Simulation summary

Cs2Ba2OTe2 (I4/mmm); r2SCAN; formation energy per atom: -1.92 eV per atom
BaGa3SbO5 (P-1); r2SCAN; formation energy per atom: -2.02 eV per atom
HfNiAs2 (P4/nmm); r²SCAN+rVV10; formation energy per atom: -0.72 eV per atom
TiMoPt2 (Pmma); r2SCAN; formation energy per atom: -0.69 eV per atom
(BF3)(PF3) (P21); r²SCAN+rVV10; formation energy per atom: -2.76 eV per atom
BaTa2Zn6 (P-6m2), non-spin-polarized; r2SCAN; formation energy per atom: -0.07 eV per atom
Ti3V10O16 (R-3m); r²SCANh; formation energy per atom: -2.83 eV per atom
orthorhombic antimony triselenide (Pnma); r²SCAN+rVV10; formation energy per atom: -0.29 eV per atom [lab value: formation enthalpy -127.9 kJ/mol (powder, 298.15 K, direct-synthesis block calorimetry)]
Cs3Hg2SnBi (P21/m); r2SCAN; formation energy per atom: -0.36 eV per atom
LaBiO2 (P21/m); r²SCAN+rVV10; formation energy per atom: -2.54 eV per atom
ferric titanate (Fe2TiO5) (C2); r²SCAN+U; formation energy per atom: -2.27 eV per atom [lab value: Fe2TiO5 (pseudobrookite, Cmcm): formation enthalpy -1753.5 kJ/mol (298 K)]
CdAl3Sb5 (P63/mmc); r²SCAN+rVV10; formation energy per atom: 0.08 eV per atom
CuAl3O6 (Pna21); r2SCAN; formation energy per atom: -2.58 eV per atom
LaAuSe (Pnma); r²SCAN+rVV10; formation energy per atom: -1.51 eV per atom
La5GdO8 (P3m1); r2SCAN; formation energy per atom: -3.49 eV per atom
InPaO4 (P4122); r2SCAN; formation energy per atom: -3.00 eV per atom
Nb2SiO7 (P-1); r²SCAN+rVV10; formation energy per atom: -2.94 eV per atom
Ga2Ge3Bi5 (Pm); r²SCAN+rVV10; formation energy per atom: 0.04 eV per atom
YMn2O4 (R3m); r2SCAN; formation energy per atom: -2.69 eV per atom
Y2Cu3As4 (I4/mmm); r²SCAN+rVV10; formation energy per atom: -0.84 eV per atom
LaCr2Si2 (I4/mmm); r2SCAN; formation energy per atom: -0.53 eV per atom
Ti6Mo2Mn11 (P-6m2); r2SCAN; formation energy per atom: -0.10 eV per atom
Bi4As2S3 (C2/m); HSE06+D3; formation energy per atom: -0.20 eV per atom
CoGaSn2Sb3 (Cm); r²SCAN+rVV10; formation energy per atom: -0.01 eV per atom
W2MoN6 (I41/amd); r2SCAN; formation energy per atom: -0.24 eV per atom
CoPt2Te4 (Fd-3m); vdW-DF-cx; formation energy per atom: -0.21 eV per atom
Al3C2 (P-3m1); r2SCAN; formation energy per atom: -0.17 eV per atom
Li5BiO (Pnma); r²SCAN+rVV10; formation energy per atom: -1.19 eV per atom
SrPtSe2 (Cmcm); r2SCAN; formation energy per atom: -1.23 eV per atom
Pd5Te3 (Pmmn); r²SCAN+rVV10; formation energy per atom: -0.31 eV per atom
Nd2Zr3N3 (P4/nmm); r2SCAN; formation energy per atom: -1.41 eV per atom
K2Ba3Nb2Re2O13 (Amm2); r2SCAN; formation energy per atom: -2.62 eV per atom